scheelite-type INaO4 [I4_1/a, tetragonal], at p = 3 GPa | MACE-MPA-0 (machine-learned potential) | atomic volume 14.2 Å³/atom [observed: INaO4 (I41/a) at ambient pressure: volume 14.18 Å³/atom (diffraction)]